{"compound": "cubic perovskite strontium titanium oxide", "system": "+1.5% (001) biaxial strain", "method": "r²SCAN", "remark": "doubtful", "harmonic mean of the directional hole effective masses [m0]": 1.209}
{"compound": "GaPt2W", "space_group": "Fm-3m", "method": "WC", "D(E) averaged from about 0.2 eV below to about 0.2 eV above EF [states/eV per atom]": 0.802, "Fermi velocity averaged over the Fermi surface [10⁵ m/s]": 4.449}
{"compound": "CGe3", "space_group": "P6_3mc", "method": "PET-OMat-S (machine-learned potential)", "polycrystalline shear modulus in the Voigt-Reuss-Hill approximation [GPa]": 46.83, "Young's modulus (Voigt–Reuss–Hill average) [GPa]": 117.8, "elastic constant C11 [GPa]": 127.8, "elastic constant C12 [GPa]": 46.00, "elastic constant C13 [GPa]": 52.54, "elastic constant C33 [GPa]": 185.9}
{"compound": "Cd4MgSe3Te2", "space_group": "R3m", "method": "PW91", "calculated lowest direct bandgap [eV]": 0.358}
{"compound": "HfO8Ti3", "space_group": "Cm", "system": "-2.25% (001) biaxial strain", "method": "GFN1-xTB (tight binding)", "E(ε) − E(0) [meV per atom]": 9.369, "average in-plane stress (tensile positive) [GPa]": -6.052}
{"compound": "Ge2SSe", "space_group": "Pmn2_1", "method": "LDA", "bulk elastic modulus [GPa]": 48}
{"compound": "cubic titania", "space_group": "Fm-3m", "method": "rigid-ion Morse (force field)", "elastic constant C11 [GPa]": 708.7, "elastic constant C12 [GPa]": -12.44, "elastic constant C44 [GPa]": -31.43}
{"compound": "N3NbTa2", "space_group": "P-62m", "system": "-1.5% (0001) biaxial strain", "method": "LDA", "D(E) averaged from about 0.4 eV below to about 0.4 eV above EF [states/eV per atom]": 0.078}
{"compound": "CdO2Sn", "space_group": "P4mm", "method": "LDA+U", "harmonic mean of the directional hole effective masses [m0]": 0.708}
{"compound": "NiPt", "space_group": "R-3m", "method": "GGA-PBE", "V/N [Å3/atom]": 13.6}
{"compound": "HfSi4Ta3", "space_group": "Pmma", "system": "P = 6 GPa", "method": "LDA", "V/N [Å3/atom]": 15.1}
{"compound": "CdNa3", "space_group": "Fm-3m", "method": "LDA", "V/N [Å3/atom]": 25.1}
{"compound": "WSeTe", "system": "sheet", "method": "PET-OMat-S (machine-learned potential)", "lowest optical-branch frequency at the BZ center (negative for an imaginary mode) [1/cm]": 136.0}
{"compound": "thallium cadmium triiodide", "space_group": "Cmcm", "method": "r²SCAN", "harmonic mean of the directional hole effective masses [m0]": 0.896}
{"compound": "AlLaO6Y2", "space_group": "Cm", "method": "MACE-MPA-0+D3(BJ) (machine-learned potential)", "remark": "without LO-TO splitting", "highest phonon wavenumber at q = 0 (without LO–TO splitting) [1/cm]": 638}
{"compound": "In5P3As2", "space_group": "I-4m2", "system": "+1% uniaxial strain along [100]", "method": "GFN1-xTB (tight binding)", "E(ε) − E(0) [meV per atom]": 0.466, "axial stress under uniaxial loading (tensile positive) [GPa]": 0.586}
{"compound": "2H-WS2", "space_group": "P63/mmc", "system": "+3% biaxial strain in the (0001) plane, other dimensions held", "method": "rVV10", "calculated electronic band gap [eV]": 0.60, "experiment": "WS2 (layered van der Waals crystal, P63/mmc): band gap = 1.4 eV (300 K, ionic liquid-gated ambipolar transistor transfer curves)"}
{"compound": "BiO6Sc3", "space_group": "R3", "method": "GGA-PBEsol", "elastic constant C33 [GPa]": 197.8, "elastic constant C44 [GPa]": 70.29}
{"compound": "Mo3Ta", "space_group": "Pm-3m", "method": "GGA-PBE", "calculated electronic band gap [eV]": 0.00}
{"compound": "Al3BGa2N6", "space_group": "P31m", "system": "+1% (0001) biaxial strain", "method": "GGA-PBEsol", "CBM effective mass [m0]": 0.29}
{"compound": "AuNiSe2", "space_group": "Amm2", "system": "P = 3 GPa", "method": "GGA-PBEsol", "D(E) averaged from about 0.4 eV below to about 0.4 eV above EF [states/eV per atom]": 0.698}
{"compound": "14H-silicon carbide", "system": "+0.5% (10-10) biaxial strain", "method": "r²SCAN", "c-axis length [angstrom]": 35.41, "mass density [g/cc]": 3.197, "mean NN distance [angstrom]": 1.886, "shortest C–neighbor distance in the first coordination shell [angstrom]": 1.886, "d_max from C to its first coordination shell [angstrom]": 1.901, "εzz (z normal to the (10-10) plane) [%]": -0.150, "experiment": "unstrained SiC (2H wurtzite, P63mc): density = 3.2 g/cm³ (single crystal, X-ray density, X-ray diffraction); unstrained SiC (P3m1): a = 3.08, c = 35.277 Å (diffraction)"}
{"compound": "AlB3GaN5", "space_group": "R3m", "system": "-1.5% (11-20) biaxial strain", "method": "GGA-PBEsol", "CBM effective mass [m0]": 0.43}
{"compound": "Zr3TiSe8", "space_group": "Amm2", "method": "GGA-PBE", "mass density [g/cc]": 4.451, "mean NN distance [angstrom]": 2.575, "length of lattice vector a [angstrom]": 5.321, "b-axis length [angstrom]": 7.502, "c-axis length [angstrom]": 17.82, "mean bond length between the Se site and its 2 nearest neighbours [angstrom]": 2.619}